Compound, Symmetry, Case, lab value, Method, Remark, Cell volume per atom [A^3/atom]
Cd6ZrO8, Fm-3m, -, -, DFT-PBEsol, -, 14
ordered Sn0.375Ge0.25Si0.375, P3m1, -, -, HISS, -, 26
InGaSe2, C2/c, -, -, PBEsol+D3, doubtful: it relaxed to a cell whose proportions differ from the given one's by over 8%, 24
Cs3TaTe2Po2, Fmm2, -, -, hybrid DFT (HSE06), -, 51
As3BN4, P-43m, -, -, SevenNet-0 (machine-learned potential), -, 10
Sb2O2S, Pnnm, -, -, DFT (r2SCAN), -, 17
Nb4N5, I4/m, +1.5% uniaxial strain along [100], unstrained Nb4N5 (I4/m): volume 11.28 Å³/atom (diffraction), HSEsol, -, 11
LaBiO3, R-3, -, -, PET-OMat-S (machine-learned potential), -, 18
rock-salt ScN, Fm-3m, -, volume 10.94 Å³/atom (diffraction), DFT (r2SCAN), -, 11
ordered CdSiP1.5As0.5, C2, -, -, PET-OMAD-S (machine-learned potential), -, 22
In3N2As, Cm, -, -, HSE12, -, 19
ordered ZnSe0.5Te0.5, P3m1, at 0.5 GPa, -, hybrid DFT (HSE06), -, 26
Au4Ag3, I4/mmm, -, -, DFT (r2SCAN), -, 17
Al3PAs2, P6_3mc, -, -, PET-MAD-S 1.6 (machine-learned potential), -, 22
BaO, P63/mmc, at 6 GPa, -, rigid-ion Morse (force field), -, 23
AgInSb, Ima2, -, -, PET-OMAD-S (machine-learned potential), -, 23
MoMnAl, I4mm, -, -, hybrid DFT (HSE06), -, 13
ordered SbSeBr0.75Cl0.25, P3m1, -, -, PET-OMat-S+D3(BJ) (machine-learned potential), -, 29
AgCu7, Fm-3m, -, -, GFN1-xTB (tight binding), -, 15
Ge, P4_32_12, +1.5% biaxial strain in the (001) plane, unstrained Ge (P43212): volume 20.45 Å³/atom (diffraction), Tersoff (force field), -, 22
Ba2RuBO6, Fm-3m, -, -, DFT-PBEsol, not the ground state; doubtful, 11
Ti3Zn6SiGe2, C2/m, -, -, DFT-PBEsol, -, 14
ordered Mg0.25Cd0.75Se0.5Te0.5, Amm2, -, -, DFT-PBEsol, -, 31
TaTi2SiC4, P3m1, at 4.5 GPa, -, DFT-PBEsol, -, 12